First-principles data

| Crystal | Space group | System | Method | T_N from exchange constants fitted to spin-configuration energies [K] | experimental value |
|---|---|---|---|---|---|
| Ba4Ru3O10 | Cmce | transition: Néel | r2SCAN fit to orders, Monte Carlo | 91 | Néel temperature 105 K (roughly) |